Simulation summary

In the lab, Ca2CdTeO6 (P21/c) shows a band gap of 3.9 eV (powder, diffuse reflectance). r2SCAN+rVV10 predicts that Ca2CdTeO6 (Fm-3m) has a calculated smallest direct gap of 2.538 eV.
HSE06+D3 gives Ba1 Br1 O1 (C2/m, no. 12) (remark: doubtful: two programs disagree under rVV10) a calculated smallest direct gap of 4.407 eV.
DFT-r2SCAN gives N2 Nb1 Y1 (P63/mmc, no. 194) (biaxial ε∥ = +1.5%, (0001) plane) a calculated smallest direct gap of 0.466 eV.
PBEsol+D3(BJ) predicts that Cd2 Ge1 O4 (I-42m, no. 121) has a calculated smallest direct gap of 1.496 eV.
Experimentally, unstrained InSe (P-6m2) has a band gap of 1.31 eV (4 K, near-band-edge photoluminescence peak). HSE06+D3 gives epsilon-InSe (under +3.38% shear between [1-100] and [0001]) a calculated smallest direct gap of 1.216 eV, an energy relative to the unstrained cell of 0.567 meV/atom and a shear stress of 0.172 GPa.
DFT-r2SCAN gives Fr1 O4 Rb2 Ta1 (I-42m, no. 121) (biaxially strained by +2% in the (001) plane, cell otherwise fixed) a calculated smallest direct gap of 3.805 eV.
mBJ predicts that Ba2 La1 O6 Ta1 (R-3, no. 148) (ε_[1-100] = +2.4%, uniaxial) (remark: doubtful: the cells may differ in a second way, such as a distortion that only some of them made, so their differences needn't come from the stated change) has a calculated smallest direct gap of 4.995 eV.
DFT-HSE06 predicts that Cd1 Mg1 Te5 Zn3 (R3m, no. 160) has a calculated smallest direct gap of 2.004 eV.
In the lab, Ga1 Li1 S2 (orthorhombic Pna21) shows a band gap of 4.15 eV (single crystal, optical absorption). HISS gives Ga1 Li1 S2 (I-42d, no. 122) a calculated smallest direct gap of 4.770 eV.
N12 gives Ge1 Li1 Nb1 Os1 (F-43m, no. 216) a calculated smallest direct gap of 1.485 eV.
DFT-PBEsol predicts that ordered MgS0.8Te0.2 (I-4m2, no. 119) (biaxial ε∥ = +1.5%, (001) plane) has a calculated smallest direct gap of 1.986 eV.
DFT-HSE06 gives Cd1 Li2 Se1 Sn1 Te3 (Cm, no. 8) a calculated smallest direct gap of 1.561 eV.